First-principles data

Calculations on HfTiSn2C4 [P3m1] with DFT-PBEsol (remark: without LO-TO splitting) yield a maximum zone-center phonon frequency (no LO-TO splitting) of 726 cm⁻¹.
With PET-OMAD-S (machine-learned potential), we obtain for Ta₃TiV₂N₆ [P6̄] (remark: without LO-TO splitting) a maximum zone-center phonon frequency (no LO-TO splitting) of 713 cm⁻¹.
With HISS, we obtain for AgIrS₂ [P3̄m1] (remark: without LO-TO splitting) a maximum zone-center phonon frequency (no LO-TO splitting) of 351 cm⁻¹.
Calculations on Al₂TaC₃ [P3̄m1] with DFT (r2SCAN) (remark: without LO-TO splitting) yield a maximum zone-center phonon frequency (no LO-TO splitting) of 684 cm⁻¹.
With r2SCAN+D3(BJ), we obtain for Li₂Mg₂TlGaO₆ [C2] (remark: without LO-TO splitting) a maximum zone-center phonon frequency (no LO-TO splitting) of 610 cm⁻¹.
With rev-vdW-DF2, we obtain for Zr₂AgCd [P4/mmm] (remark: without LO-TO splitting) a maximum zone-center phonon frequency (no LO-TO splitting) of 173 cm⁻¹.
With PET-OMat-S (machine-learned potential), we obtain for CsZn4BiAs2 [P4/mmm] (-2% uniaxial strain along [001]) (remark: without LO-TO splitting) a maximum zone-center phonon frequency (no LO-TO splitting) of 199 cm⁻¹.
Calculations on ZrSe₂ [P2₁/m] with DFT-PBEsol (remark: without LO-TO splitting) yield a maximum zone-center phonon frequency (no LO-TO splitting) of 238 cm⁻¹.
With DFT (LDA), we obtain for BP [P6̄m2] (uniaxial strain ε = -1% along [11̄00]) (remark: without LO-TO splitting) a maximum zone-center phonon frequency (no LO-TO splitting) of 1007 cm⁻¹. As measured, unstrained BP (zinc blende, F-43m) has a highest zone-centre phonon of 794 cm⁻¹ (300 K, Raman scattering).
Calculations on Ge₃InGaTe₆ [R3m] with r2SCAN+rVV10 (remark: without LO-TO splitting) yield a maximum zone-center phonon frequency (no LO-TO splitting) of 198 cm⁻¹.
With DFT (LDA), we obtain for Sb2Se2Te [R3m] (+2.4% uniaxial strain along [1-100]) (remark: without LO-TO splitting) a maximum zone-center phonon frequency (no LO-TO splitting) of 187 cm⁻¹.
With DFT (LDA), we obtain for Ge₃Pb₅ [R3m] (remark: without LO-TO splitting) a maximum zone-center phonon frequency (no LO-TO splitting) of 204 cm⁻¹.